DFT results

Formula  Symmetry  System  measured  Functional  Remark  Result
B4AlPSb4  R3m  -  -  HISS  -  density of states within about 0.2 eV of the Fermi energy 0.095 states/eV per atom
SnNiP  F$\bar{4}$3m  -  -  MS2  -  density of states within about 0.2 eV of the Fermi energy 0.624 states/eV per atom; Fermi velocity averaged over the Fermi surface 5.207 10⁵ m/s
ZnTi  P4/nmm  with the lattice vectors of TiAg  -  rMS-RPBEl  -  density of states within about 0.2 eV of the Fermi energy 0.911 states/eV per atom
CuCoRuTa  F$\bar{4}$3m  -  -  r²SCAN+rVV10  -  density of states within about 0.2 eV of the Fermi energy 1.263 states/eV per atom; Fermi velocity averaged over the Fermi surface 2.195 10⁵ m/s
CoIrMnGe  F$\bar{4}$3m  -  -  LDA  -  density of states within about 0.2 eV of the Fermi energy 0.424 states/eV per atom; Fermi velocity averaged over the Fermi surface 3.893 10⁵ m/s; spin polarization around the Fermi energy 24.26 %; Voigt–Reuss–Hill shear modulus 75.37 GPa; modulus of elasticity (Hill average) 205.7 GPa; elastic tensor component C$_{11}$ 312.0 GPa
CaAu5  F-43m  on the lattice of SrAu5  -  HSE06  doubtful  density of states within about 0.2 eV of the Fermi energy 0.283 states/eV per atom
CuRhTiSi$_2$  I$\bar{4}$m2  -  -  BEEF-vdW  -  density of states within about 0.2 eV of the Fermi energy 0.473 states/eV per atom
FeAl  Imma  -  FeAl (Pm-3m): ordered moment 0 μB (for Fe)  r²SCAN+rVV10  -  density of states within about 0.2 eV of the Fermi energy 0.545 states/eV per atom; Fermi velocity averaged over the Fermi surface 4.012 10⁵ m/s; spin polarization around the Fermi energy -51.38 %; maximum spin magnetic moment on a single atom 2.403 μ_B